Computed values

PET-OMAD-S (machine-learned potential) predicts that Mg₃Cd₄S₂Se₅ (space group R3m) has a bulk modulus of 51 GPa. PET-OMat-S (machine-learned potential) predicts that PdNiSi₂ (space group Pmn2₁) (under +3.6% shear between [001] and [100]) has an energy relative to the unstrained cell of 4.610 meV/atom and a shear stress of 2.969 GPa. TPSS gives AlB₅P₆ (space group P6̄m2) a calculated band gap of 0.0 eV. GGA-PBEsol predicts that LaMnSi₂ (space group Cmcm) (-1% (100) biaxial strain) has a volume of 18 Å³ per atom. As measured, unstrained LaMnSi2 (Cmcm) has a volume of 18.86 Å³/atom (293 K, diffraction). GGA-PBE gives Fe₇Zn₅C₃ (space group Pmma) a lattice constant a of 10.06 Å, a lattice constant b of 2.618 Å and a lattice constant c of 12.23 Å. GGA-PBEsol predicts that ZrHf₂IrSi₄ (space group Pm) has a density of 9.743 g/cm³, a mean distance to the nearest neighbour of 2.551 Å, a lattice constant a of 5.154 Å, a lattice constant b of 3.834 Å, a lattice constant c of 6.497 Å and a β of the conventional cell of 92.18 °. optB88-vdW gives TiSSe (space group P2/m) (remark: doubtful) a density of states within about 0.2 eV of the Fermi level of 0.200 states/eV per atom. LAK gives LaYH₆O₆ (space group P6̄) (in the unit cell of YInH₆O₆) a hole mass (harmonic mean over directions) of 1.082 m_e.